Relaxed structures from a DFT study of Au on Bi's site in SrBi2Ta2O9 (Cmc21)

They can include metastable forms and reference structures, such as a clean host or a free molecule. Learned potentials proposed many of the starting structures, and made any amorphous part.

A periodic cell (AuBi15O72Sr8Ta16, charge +2), relaxed in HSE06 with forces of up to 0.20 eV/Å left:
112
Lattice="0 0 -11.1166 0 11.1055 -5.5583 12.5713 -2.7764 0" pbc="T T T"
O 10.511 8.416 -15.51
O 1.679 8.379 -15.436
O 6.327 8.326 -15.052
O 12.531 3.966 -14.153
O 8.643 4.497 -14.153
O 3.916 7.252 -14.126
Ta 10.51 4.18 -14.007
Ta 2.065 6.979 -14.021
Sr 12.557 6.951 -14.03
Bi 7.505 6.8 -13.578
Bi 5.024 9.53 -13.455
Bi 4.955 4.014 -13.384
O 10.508 2.712 -12.739
O 1.933 5.554 -12.734
O 1.681 8.333 -12.665
O 10.467 8.264 -12.748
O 1.76 2.762 -12.649
O 10.864 5.511 -12.646
O 6.356 5.431 -12.367
O 6.077 2.543 -12.347
O 6.268 8.163 -12.32
O 3.93 4.181 -11.486
O 8.667 1.004 -11.316
O 0.019 4.37 -11.259
O 12.555 7.215 -11.347
O 3.936 9.338 -11.308
Sr 0.02 1.415 -11.242
Ta 10.474 1.387 -11.219
Ta 2.099 4.197 -11.231
O 8.673 6.459 -11.235
Sr 0.019 6.915 -11.231
Ta 10.563 6.96 -11.229
Ta 2.116 9.711 -11.234
Au 5.654 1.196 -10.904
Bi 7.716 4.612 -10.763
Bi 7.577 -1.381 -10.686
Bi 5.043 7.066 -10.719
O 2.081 0.047 -9.952
O 10.491 2.871 -9.967
O 10.464 8.412 -9.964
O 1.836 2.82 -9.859
O 2.084 5.645 -9.93
O 10.949 5.612 -9.872
O 1.679 8.383 -9.878
O 10.892 0.034 -9.848
O 6.166 -0.157 -9.567
O 6.303 5.609 -9.569
O 4.787 2.333 -9.531
O 6.251 8.409 -9.545
O 4.086 1.58 -8.554
O 8.676 4.627 -8.605
Ta 10.456 -1.357 -8.46
O 8.626 -1.044 -8.547
O 0.077 1.167 -8.523
Ta 2.033 1.381 -8.478
Sr 0.025 4.19 -8.475
Ta 10.513 4.202 -8.463
O 0.012 6.711 -8.511
O 3.927 7.403 -8.496
Ta 2.059 6.979 -8.448
Sr 0.011 9.768 -8.438
Bi 4.926 9.4 -7.901
Bi 7.559 1.156 -7.797
Bi 7.579 6.767 -7.849
Bi 4.978 4.113 -7.721
O 2.183 -0.032 -7.175
O 10.476 2.728 -7.206
O 2.123 5.517 -7.175
O 10.485 8.295 -7.197
O 10.904 -0.048 -7.103
O 1.775 2.751 -7.103
O 10.883 5.534 -7.086
O 1.653 8.316 -7.095
O 6.309 2.711 -6.86
O 6.304 -0.167 -6.742
O 6.267 5.51 -6.73
O 6.296 8.266 -6.72
O 8.647 1.037 -5.904
O 3.958 3.894 -5.769
O 0.002 4.412 -5.807
O 8.644 6.654 -5.818
O 12.565 7.207 -5.761
O 3.902 9.271 -5.822
Sr 0.018 1.406 -5.661
Ta 10.521 1.399 -5.699
Ta 2.067 4.177 -5.672
Sr 12.562 4.18 -5.67
Ta 10.509 6.954 -5.683
Ta 2.083 9.72 -5.681
Bi 7.516 -1.285 -5.062
Bi 5.052 1.55 -5.067
Bi 7.602 4.296 -5.05
Bi 5.023 7.057 -5.102
O 2.056 0.062 -4.4
O 10.459 2.832 -4.423
O 2.053 5.617 -4.393
O 10.868 0.062 -4.332
O 1.688 2.837 -4.327
O 10.838 5.614 -4.32
O 6.33 0.12 -3.954
O 6.375 2.834 -4.005
O 6.34 5.667 -3.996
O 3.921 1.762 -3.114
O 8.641 -0.96 -2.989
O 0.005 1.198 -2.98
Ta 10.495 -1.342 -2.891
Ta 2.088 1.413 -2.9
Sr 0.01 4.197 -2.861
Bi 7.573 1.229 -2.417
O 2.098 -0.049 -1.629
O 10.892 -0.022 -1.53
O 6.37 -0.067 -1.125

A periodic cell (AuBi15O72Sr8Ta16, charge +1, net moment 1 μB), relaxed in HSE06 with forces of up to 0.18 eV/Å left:
112
Lattice="0 0 -11.1166 0 11.1055 -5.5583 12.5713 -2.7764 0" pbc="T T T"
O 10.525 8.361 -15.497
O 1.675 8.32 -15.439
O 6.176 8.577 -15.128
O 8.669 4.532 -14.132
O 3.91 7.348 -14.132
Ta 10.506 4.166 -14.017
O 0.029 6.661 -14.037
Ta 2.083 6.928 -13.998
Sr 0.008 9.726 -14.022
Bi 7.489 6.774 -13.482
Bi 4.977 3.892 -13.371
Bi 4.928 9.532 -13.443
O 1.682 2.72 -12.658
O 10.504 2.702 -12.727
O 2.239 5.436 -12.718
O 10.89 5.507 -12.656
O 10.457 8.273 -12.739
O 1.691 8.264 -12.64
O 6.326 5.362 -12.356
O 6.213 8.178 -12.36
O 6.114 2.482 -12.148
O 8.66 0.991 -11.373
Ta 10.467 1.358 -11.251
O 0.063 4.405 -11.323
O 8.662 6.545 -11.325
Ta 10.514 6.94 -11.253
O 3.921 9.309 -11.33
O 0.014 9.973 -11.349
Sr 12.557 -1.445 -11.236
O 3.929 3.49 -11.196
Ta 2.02 4.117 -11.221
Sr 12.562 4.148 -11.232
Ta 2.08 9.698 -11.237
Bi 7.385 -1.081 -10.75
Bi 7.681 4.504 -10.688
Bi 5.025 7.147 -10.679
Au 5.035 1.939 -10.523
O 1.995 -0.012 -9.954
O 10.488 2.804 -9.96
O 2.141 5.562 -9.953
O 10.914 0.013 -9.886
O 1.619 2.782 -9.872
O 10.916 5.583 -9.896
O 1.686 8.344 -9.879
O 10.486 8.373 -9.949
O 6.172 0.433 -9.734
O 6.367 5.762 -9.572
O 6.25 8.51 -9.571
O 6.494 3.084 -9.305
O 3.937 1.691 -8.879
O 8.631 -0.986 -8.581
O 8.694 4.598 -8.611
O 0.007 6.661 -8.563
O 3.926 7.285 -8.566
Ta 10.431 -1.368 -8.477
O 0.056 1.142 -8.475
Ta 2.062 1.365 -8.495
Ta 10.524 4.165 -8.463
Ta 2.085 6.934 -8.463
Sr 0.002 9.72 -8.452
Sr 0.002 4.144 -8.427
Bi 7.477 1.266 -7.905
Bi 7.556 6.811 -7.89
Bi 4.973 9.511 -7.943
Bi 5.039 4.091 -7.796
O 2.19 -0.085 -7.195
O 10.475 2.714 -7.178
O 2.102 5.477 -7.175
O 10.439 8.268 -7.173
O 10.873 -0.05 -7.105
O 1.834 2.705 -7.105
O 10.9 5.494 -7.099
O 1.671 8.255 -7.104
O 6.273 -0.143 -6.845
O 6.331 5.44 -6.785
O 6.233 8.19 -6.786
O 6.228 2.653 -6.709
O 8.648 1.014 -5.78
O 0.021 4.359 -5.801
O 8.665 6.512 -5.776
O 12.553 7.146 -5.799
O 3.896 9.293 -5.811
Sr 0.009 1.391 -5.699
Ta 10.482 1.362 -5.69
O 3.959 3.86 -5.732
Ta 2.092 4.145 -5.67
Sr 0.008 6.897 -5.669
Ta 10.504 6.913 -5.683
Ta 2.067 9.672 -5.686
Bi 7.522 -1.158 -5.179
Bi 4.985 1.622 -5.077
Bi 7.546 4.396 -5.058
Bi 4.978 7.19 -5.125
O 2.089 0.038 -4.397
O 10.526 2.81 -4.391
O 2.07 5.58 -4.374
O 10.905 0.022 -4.331
O 1.695 2.787 -4.33
O 10.913 5.56 -4.315
O 6.309 0.185 -4.059
O 6.304 5.758 -4.002
O 6.228 2.939 -3.87
O 12.568 -1.642 -2.975
O 8.666 -0.935 -3.049
O 3.904 1.766 -3.009
Ta 10.489 -1.375 -2.909
Ta 2.064 1.374 -2.891
Sr 0.001 4.152 -2.914
Bi 7.495 1.166 -2.364
O 2.08 -0.091 -1.628
O 10.913 -0.046 -1.536
O 6.316 -0.236 -1.361

A periodic cell (AuBi15O72Sr8Ta16), relaxed in HSE06 with forces of up to 0.15 eV/Å left:
112
Lattice="0 0 -11.1166 0 11.1055 -5.5583 12.5713 -2.7764 0" pbc="T T T"
O 10.459 8.406 -15.548
O 1.668 8.383 -15.439
O 6.281 8.41 -15.107
O 12.548 3.941 -14.149
O 8.639 4.564 -14.122
O 3.899 7.322 -14.136
Ta 10.473 4.196 -14.024
Ta 2.054 6.963 -14.034
Sr 12.566 6.967 -14.012
Bi 7.519 6.73 -13.521
Bi 4.991 9.52 -13.471
Bi 4.961 3.991 -13.417
O 10.5 2.719 -12.758
O 2.006 5.513 -12.756
O 10.473 8.259 -12.755
O 1.655 8.291 -12.66
O 1.701 2.744 -12.647
O 10.879 5.515 -12.648
O 6.313 2.689 -12.429
O 6.281 5.446 -12.352
O 6.235 8.18 -12.341
O 8.7 0.941 -11.419
O 3.925 3.994 -11.446
O 3.893 9.354 -11.404
Ta 10.49 1.385 -11.251
O 0.003 4.4 -11.288
O 8.641 6.555 -11.333
O 12.548 7.19 -11.306
Ta 2.055 9.719 -11.251
Sr 0.015 1.405 -11.212
Ta 2.098 4.176 -11.237
Sr 12.565 4.151 -11.235
Ta 10.484 6.941 -11.24
Au 6.056 1.431 -10.935
Bi 7.59 4.441 -10.697
Bi 5.021 7.098 -10.73
Bi 7.623 -1.333 -10.614
O 10.441 2.855 -9.976
O 2.09 5.637 -9.954
O 10.455 8.411 -9.973
O 2.101 0.061 -9.937
O 10.873 0.056 -9.867
O 1.766 2.825 -9.855
O 10.881 5.602 -9.875
O 1.666 8.375 -9.88
O 6.314 0.05 -9.559
O 6.336 2.867 -9.588
O 6.295 5.696 -9.592
O 6.209 8.46 -9.585
O 12.535 -1.619 -8.567
O 8.641 -1.078 -8.626
O 8.644 4.594 -8.586
Ta 10.529 -1.376 -8.464
Ta 2.138 1.419 -8.453
Sr 12.566 1.403 -8.465
O 12.548 3.923 -8.543
Ta 10.483 4.184 -8.468
Ta 2.056 6.976 -8.454
Sr 12.56 6.966 -8.452
O 3.894 7.411 -8.525
O 3.918 1.782 -8.248
Bi 4.982 3.801 -8.006
Bi 7.5 6.727 -7.894
Bi 4.929 9.463 -7.889
Bi 7.576 1.175 -7.842
O 2.016 -0.063 -7.186
O 10.434 2.713 -7.203
O 2.081 5.497 -7.194
O 10.471 8.27 -7.21
O 10.849 -0.041 -7.093
O 1.598 2.745 -7.096
O 10.875 5.514 -7.092
O 1.637 8.297 -7.096
O 6.315 -0.184 -6.79
O 6.297 2.636 -6.796
O 6.266 5.415 -6.775
O 6.236 8.221 -6.778
O 8.637 1.008 -5.794
O 12.537 1.661 -5.773
O 3.888 3.733 -5.84
O 8.634 6.612 -5.804
O 12.567 7.213 -5.767
O 3.88 9.277 -5.837
Sr 12.562 -1.396 -5.675
Ta 10.488 1.396 -5.679
Ta 2.064 4.148 -5.703
Sr 12.558 4.171 -5.668
Ta 10.475 6.942 -5.693
Ta 2.062 9.737 -5.675
Bi 7.497 -1.277 -5.157
Bi 7.495 4.332 -5.174
Bi 4.999 1.586 -5.136
Bi 5.019 7.091 -5.149
O 2.087 0.062 -4.406
O 10.433 2.85 -4.412
O 2.092 5.61 -4.417
O 10.881 0.058 -4.316
O 1.653 2.828 -4.322
O 10.864 5.613 -4.322
O 6.319 0.114 -4.02
O 6.282 2.878 -4.043
O 6.295 5.678 -4.016
O 3.899 1.796 -3.079
O 12.567 -1.627 -2.998
O 8.648 -0.955 -3.002
Ta 10.498 -1.36 -2.903
Ta 2.072 1.414 -2.905
Sr 0.004 4.199 -2.886
Bi 7.602 1.151 -2.551
O 2.091 -0.058 -1.636
O 10.926 -0.043 -1.544
O 6.279 0.002 -1.206

A periodic cell (AuBi15O72Sr8Ta16, charge -1, net moment 1 μB), relaxed in HSE06 with forces of up to 0.12 eV/Å left:
112
Lattice="0 0 -11.1166 0 11.1055 -5.5583 12.5713 -2.7764 0" pbc="T T T"
O 10.476 8.413 -15.559
O 1.67 8.382 -15.448
O 6.263 8.401 -15.134
O 3.901 7.289 -14.152
O 12.54 3.941 -14.146
O 8.647 4.568 -14.139
Ta 10.48 4.194 -14.033
Ta 2.064 6.966 -14.044
Sr 0.006 9.755 -14.019
Bi 4.98 4.003 -13.459
Bi 7.529 6.738 -13.525
Bi 5.043 9.565 -13.528
O 10.475 2.71 -12.771
O 1.992 5.527 -12.75
O 10.487 8.254 -12.772
O 1.694 2.756 -12.655
O 10.884 5.509 -12.653
O 1.668 8.302 -12.67
O 6.282 2.683 -12.474
O 6.285 5.458 -12.371
O 6.266 8.212 -12.372
O 3.927 4.008 -11.452
O 8.665 0.96 -11.371
O 8.655 6.57 -11.355
O 3.901 9.362 -11.372
Ta 10.48 1.388 -11.254
O 12.556 1.62 -11.299
Ta 2.107 4.176 -11.253
Ta 10.495 6.941 -11.25
O 12.557 7.193 -11.327
Ta 2.075 9.721 -11.258
Sr 0.019 1.407 -11.22
Sr 0.006 6.926 -11.243
Au 5.823 1.443 -10.88
Bi 5.033 7.143 -10.756
Bi 7.578 4.413 -10.688
Bi 7.592 -1.278 -10.64
O 10.44 2.865 -9.992
O 2.062 5.622 -9.956
O 10.478 8.414 -9.989
O 2.111 0.054 -9.934
O 10.872 0.063 -9.872
O 1.765 2.823 -9.87
O 10.902 5.61 -9.883
O 1.666 8.371 -9.888
O 6.306 5.731 -9.613
O 6.227 8.494 -9.592
O 6.291 -0.021 -9.472
O 6.413 2.964 -9.459
O 12.548 -1.609 -8.572
O 8.657 -1.064 -8.61
O 8.671 4.631 -8.609
O 3.905 7.345 -8.578
Ta 10.523 -1.372 -8.471
Ta 2.153 1.425 -8.464
O 12.547 3.92 -8.548
Sr 0.006 4.178 -8.471
Ta 10.501 4.189 -8.477
Ta 2.078 6.973 -8.47
Sr 0.004 9.75 -8.46
O 3.93 1.794 -8.285
Bi 5.031 3.866 -8.026
Bi 7.547 1.196 -7.895
Bi 7.529 6.746 -7.918
Bi 4.997 9.517 -7.911
O 2.037 -0.048 -7.18
O 10.429 2.714 -7.218
O 2.078 5.509 -7.186
O 10.474 8.263 -7.224
O 10.864 -0.044 -7.095
O 1.621 2.755 -7.101
O 10.894 5.512 -7.095
O 1.661 8.304 -7.108
O 6.295 -0.141 -6.775
O 6.285 2.638 -6.775
O 6.309 5.397 -6.816
O 6.23 8.183 -6.795
O 8.643 1.007 -5.805
O 12.533 1.663 -5.784
O 3.891 3.76 -5.787
O 8.652 6.604 -5.823
O 3.9 9.293 -5.82
O 0.004 9.991 -5.775
Sr 0 1.381 -5.687
Ta 10.488 1.396 -5.692
Ta 2.075 4.152 -5.706
Sr 0 6.945 -5.676
Ta 10.49 6.947 -5.701
Ta 2.084 9.739 -5.686
Bi 7.519 -1.22 -5.161
Bi 5.001 1.599 -5.174
Bi 7.51 4.329 -5.181
Bi 5.017 7.088 -5.174
O 2.076 0.058 -4.397
O 10.437 2.859 -4.428
O 2.064 5.609 -4.411
O 10.887 0.063 -4.321
O 1.644 2.826 -4.328
O 10.873 5.62 -4.325
O 6.272 2.901 -4.063
O 6.311 0.147 -4.027
O 6.309 5.681 -4.043
O 3.898 1.802 -3.073
O 12.568 -1.619 -2.989
O 8.656 -0.986 -3.041
Ta 10.495 -1.361 -2.916
Ta 2.079 1.419 -2.914
Sr 0 4.199 -2.892
Bi 7.559 1.188 -2.485
O 2.099 -0.044 -1.628
O 10.894 -0.045 -1.541
O 6.33 -0.134 -1.268

A periodic cell (AuBi15O72Sr8Ta16, charge -2), relaxed in HSE06:
112
Lattice="0 0 -11.1166 0 11.1055 -5.5583 12.5713 -2.7764 0" pbc="T T T"
O 10.489 8.379 -15.515
O 1.668 8.365 -15.416
O 6.24 8.441 -15.145
O 12.56 3.914 -14.085
O 8.654 4.548 -14.109
O 3.905 7.283 -14.148
Ta 10.483 4.181 -14.013
Ta 2.079 6.949 -14.016
Sr 0.008 9.748 -13.99
Bi 5.073 9.61 -13.551
Bi 7.526 6.76 -13.474
Bi 5.016 3.963 -13.441
O 10.471 2.709 -12.726
O 2.058 5.489 -12.724
O 10.504 8.257 -12.734
O 1.662 2.733 -12.626
O 10.893 5.501 -12.633
O 1.687 8.279 -12.634
O 6.347 2.746 -12.369
O 6.266 8.234 -12.378
O 6.271 5.475 -12.331
O 3.92 3.823 -11.385
O 8.66 6.598 -11.373
O 8.637 1.018 -11.309
O 12.557 1.62 -11.279
O 12.569 7.174 -11.303
O 3.91 9.362 -11.33
Sr -0.001 1.382 -11.195
Ta 10.48 1.381 -11.225
Ta 2.099 4.149 -11.23
Sr 0.008 6.922 -11.218
Ta 10.492 6.926 -11.231
Ta 2.088 9.708 -11.233
Au 4.924 1.495 -10.797
Bi 7.508 -1.174 -10.694
Bi 7.492 4.293 -10.697
Bi 5.052 7.165 -10.739
O 10.503 8.379 -9.95
O 2.109 0.04 -9.915
O 10.868 0.044 -9.855
O 10.446 2.84 -9.944
O 2.093 5.601 -9.946
O 10.9 5.587 -9.864
O 1.675 8.36 -9.861
O 1.726 2.811 -9.84
O 6.29 5.699 -9.596
O 6.255 8.491 -9.577
O 6.259 0.041 -9.481
O 6.484 2.967 -9.329
O 8.657 -1.067 -8.571
O 3.91 7.315 -8.571
O 12.558 -1.617 -8.539
O 12.568 3.899 -8.542
O 8.692 4.628 -8.539
Ta 10.487 -1.382 -8.448
Ta 2.125 1.411 -8.442
Sr 12.568 1.387 -8.429
Ta 10.5 4.183 -8.445
Ta 2.087 6.953 -8.45
Sr 0.01 9.737 -8.442
O 3.917 1.789 -8.295
Bi 7.447 1.26 -8.039
Bi 5.055 3.902 -8.004
Bi 7.53 6.719 -7.937
Bi 5.045 9.533 -7.923
O 2.043 -0.066 -7.159
O 10.457 2.713 -7.168
O 2.086 5.488 -7.167
O 10.483 8.257 -7.179
O 10.867 -0.047 -7.069
O 1.628 2.736 -7.065
O 10.933 5.504 -7.072
O 1.67 8.28 -7.08
O 6.261 -0.087 -6.776
O 6.317 5.384 -6.803
O 6.238 8.163 -6.792
O 6.258 2.634 -6.732
O 3.892 3.763 -5.753
O 8.67 6.552 -5.816
O 3.903 9.279 -5.783
Sr 12.567 -1.411 -5.662
O 8.652 0.996 -5.697
Ta 10.469 1.376 -5.667
O 12.553 1.642 -5.743
Ta 2.075 4.14 -5.676
Ta 10.494 6.93 -5.679
Ta 2.089 9.716 -5.665
O 0.012 9.975 -5.747
Sr 0.006 6.917 -5.649
Bi 7.536 -1.127 -5.152
Bi 5.014 1.582 -5.177
Bi 7.504 4.325 -5.16
Bi 5.018 7.108 -5.159
O 2.082 0.051 -4.37
O 10.47 2.838 -4.382
O 2.066 5.602 -4.386
O 10.907 0.036 -4.294
O 1.661 2.809 -4.292
O 10.891 5.593 -4.3
O 6.289 0.156 -3.998
O 6.249 2.901 -4.022
O 6.311 5.681 -4.025
O 8.665 -1.042 -3.052
O 0.002 1.138 -2.955
O 3.904 1.792 -2.996
Ta 10.488 -1.376 -2.899
Ta 2.083 1.404 -2.884
Sr 12.565 1.404 -2.88
Bi 7.498 1.249 -2.326
O 2.099 -0.067 -1.604
O 10.869 -0.049 -1.512
O 6.342 -0.181 -1.263

A periodic cell (AuBi15O72Sr8Ta16, charge +1, net moment 1 μB), relaxed in HSE06:
112
Lattice="0 0 -11.1166 0 11.1055 -5.5583 12.5713 -2.7764 0" pbc="T T T"
O 10.409 8.416 -15.549
O 1.669 8.383 -15.439
O 6.3 8.382 -15.093
O 12.543 3.942 -14.158
O 8.634 4.557 -14.126
O 3.899 7.327 -14.126
Ta 10.478 4.197 -14.024
Ta 2.052 6.967 -14.03
Sr 12.567 6.967 -14.021
Bi 7.507 6.757 -13.574
Bi 4.975 9.508 -13.467
Bi 4.964 3.974 -13.417
O 10.501 2.718 -12.765
O 2.004 5.519 -12.753
O 10.443 8.259 -12.757
O 1.708 2.75 -12.653
O 10.874 5.514 -12.65
O 1.649 8.299 -12.662
O 6.319 2.67 -12.441
O 6.299 5.453 -12.369
O 6.232 8.169 -12.342
O 3.931 3.991 -11.453
O 8.693 0.954 -11.421
O 3.894 9.368 -11.411
O 0.007 4.396 -11.285
O 8.641 6.516 -11.31
O 12.531 7.193 -11.306
Ta 2.06 9.723 -11.253
Sr 0.018 1.414 -11.215
Ta 10.487 1.39 -11.249
Sr 12.565 4.147 -11.236
Ta 2.104 4.178 -11.235
Ta 10.511 6.95 -11.24
Au 6.047 1.41 -10.957
Bi 7.668 4.566 -10.77
Bi 5.023 7.069 -10.745
Bi 7.636 -1.343 -10.6
O 10.449 2.863 -9.982
O 2.1 5.64 -9.952
O 10.447 8.415 -9.979
O 2.108 0.062 -9.927
O 10.864 0.059 -9.871
O 1.77 2.823 -9.856
O 10.879 5.607 -9.877
O 1.663 8.381 -9.886
O 6.29 0.019 -9.587
O 6.258 2.787 -9.631
O 6.311 5.692 -9.621
O 6.199 8.444 -9.585
O 12.514 -1.624 -8.576
O 8.627 -1.018 -8.608
O 8.642 4.601 -8.601
Ta 10.537 -1.37 -8.463
Sr 12.565 1.412 -8.485
O 12.551 3.935 -8.549
Ta 10.478 4.191 -8.469
Ta 2.041 6.986 -8.458
O 3.892 7.425 -8.511
Ta 2.144 1.426 -8.448
Sr 12.558 6.973 -8.445
O 3.913 1.782 -8.205
Bi 7.504 6.719 -7.884
Bi 4.906 9.411 -7.894
Bi 7.588 1.121 -7.809
Bi 4.964 3.82 -7.844
O 1.99 -0.054 -7.178
O 10.443 2.715 -7.212
O 2.07 5.509 -7.199
O 10.476 8.274 -7.214
O 10.863 -0.038 -7.095
O 1.585 2.756 -7.101
O 10.871 5.519 -7.093
O 1.631 8.311 -7.098
O 6.312 -0.202 -6.774
O 6.315 2.624 -6.764
O 6.246 5.405 -6.768
O 6.231 8.208 -6.769
O 3.894 3.789 -5.907
O 8.639 1.001 -5.843
O 12.54 1.673 -5.77
O 8.625 6.603 -5.815
O 3.877 9.27 -5.835
Sr 12.569 -1.392 -5.671
Ta 10.497 1.401 -5.685
Ta 2.03 4.164 -5.706
Sr 12.552 4.192 -5.67
Ta 10.469 6.949 -5.692
O 12.557 7.218 -5.746
Ta 2.061 9.74 -5.668
Bi 7.501 -1.321 -5.141
Bi 5.025 1.525 -5.095
Bi 7.521 4.311 -5.137
Bi 5.008 7.088 -5.144
O 2.084 0.06 -4.402
O 10.416 2.853 -4.423
O 2.095 5.611 -4.418
O 10.871 0.068 -4.321
O 1.679 2.835 -4.333
O 10.852 5.618 -4.322
O 6.338 0.105 -4.017
O 6.298 2.86 -4.03
O 6.299 5.672 -4.016
O 3.908 1.785 -3.075
O 12.568 -1.612 -3.01
O 8.643 -0.962 -3.004
Ta 10.498 -1.355 -2.901
Ta 2.074 1.412 -2.901
Sr 0.006 4.198 -2.874
Bi 7.634 1.155 -2.548
O 2.08 -0.049 -1.627
O 10.917 -0.039 -1.546
O 6.288 0.022 -1.195

A periodic cell (AuBi15O72Sr8Ta16, charge +4), relaxed in HSE06 with forces of up to 0.53 eV/Å left:
112
Lattice="0 0 -11.1166 0 11.1055 -5.5583 12.5713 -2.7764 0" pbc="T T T"
O 10.498 8.411 -15.484
O 1.688 8.395 -15.432
O 6.32 8.281 -15.046
O 12.532 3.997 -14.151
O 8.642 4.505 -14.162
O 3.909 7.274 -14.12
Ta 10.512 4.184 -14
Sr 12.535 6.925 -14.026
Ta 2.044 6.996 -14.006
Bi 7.496 6.783 -13.545
Bi 5.078 3.888 -13.413
Bi 4.982 9.472 -13.435
O 10.545 2.729 -12.721
O 1.916 5.568 -12.726
O 10.465 8.281 -12.727
O 1.677 8.351 -12.661
O 1.7 2.765 -12.647
O 10.862 5.527 -12.643
O 6.204 2.501 -12.373
O 6.352 5.379 -12.371
O 6.259 8.146 -12.296
O 3.926 4.079 -11.633
O 8.675 1.041 -11.38
Sr 12.558 -1.367 -11.262
O 3.937 9.319 -11.331
O 0 10.012 -11.33
Ta 10.469 1.388 -11.214
Ta 2.055 4.205 -11.242
O 0.05 4.375 -11.221
O 8.668 6.469 -11.23
Sr 0.017 6.935 -11.228
Ta 10.561 6.964 -11.224
Ta 2.115 9.732 -11.225
Au 5.757 1.143 -10.986
Bi 7.554 -1.492 -10.706
Bi 7.742 4.613 -10.721
Bi 5.011 7.06 -10.679
O 2.093 0.072 -9.952
O 1.865 2.827 -9.854
O 10.493 2.859 -9.948
O 2.168 5.643 -9.944
O 10.947 5.613 -9.874
O 1.701 8.399 -9.874
O 10.468 8.409 -9.941
O 10.869 0.024 -9.846
O 4.75 2.248 -9.658
O 6.164 -0.21 -9.643
O 6.308 5.62 -9.549
O 6.237 8.42 -9.534
O 4.188 1.494 -8.754
O 8.68 4.632 -8.595
O 8.575 -1.049 -8.491
O 0.062 1.163 -8.498
Ta 1.912 1.379 -8.472
Sr 0.003 4.21 -8.466
Ta 10.518 4.212 -8.459
O 0.03 6.717 -8.537
O 3.943 7.401 -8.49
Ta 10.388 -1.351 -8.446
Ta 2.059 6.986 -8.445
Sr 0.016 9.763 -8.434
Bi 7.578 6.786 -7.861
Bi 4.918 9.387 -7.894
Bi 7.548 1.132 -7.772
Bi 4.952 4.2 -7.638
O 2.22 -0.018 -7.188
O 10.5 2.749 -7.19
O 2.123 5.521 -7.18
O 10.484 8.317 -7.169
O 10.893 -0.04 -7.11
O 1.824 2.753 -7.111
O 10.892 5.548 -7.089
O 1.668 8.321 -7.095
O 6.204 2.657 -6.877
O 6.263 -0.174 -6.742
O 6.271 5.527 -6.708
O 6.297 8.265 -6.707
O 8.636 1.059 -5.908
O 0.005 4.406 -5.813
O 8.638 6.62 -5.796
O 3.907 9.267 -5.808
Ta 10.511 1.406 -5.699
O 3.958 3.949 -5.74
Ta 2.048 4.197 -5.656
Sr 12.563 4.192 -5.668
Ta 10.51 6.953 -5.675
O 12.569 7.214 -5.748
Ta 2.088 9.728 -5.677
Sr 12.568 -1.353 -5.637
Bi 7.477 -1.299 -5.108
Bi 5.028 1.545 -5.058
Bi 4.96 7.066 -5.068
Bi 7.62 4.369 -5.037
O 2.132 0.098 -4.4
O 10.469 2.823 -4.403
O 2.043 5.635 -4.387
O 10.857 0.062 -4.332
O 1.679 2.847 -4.331
O 10.835 5.61 -4.321
O 6.346 0.156 -3.985
O 6.297 2.916 -3.983
O 6.274 5.628 -3.949
O 3.916 1.931 -3.057
O 8.641 -0.952 -2.966
O 0.017 1.19 -2.983
Ta 10.497 -1.341 -2.892
Ta 2.065 1.434 -2.885
Sr 12.563 1.44 -2.879
Bi 7.717 1.142 -2.455
O 2.121 -0.035 -1.632
O 10.906 -0.005 -1.537
O 6.456 -0.106 -1.177
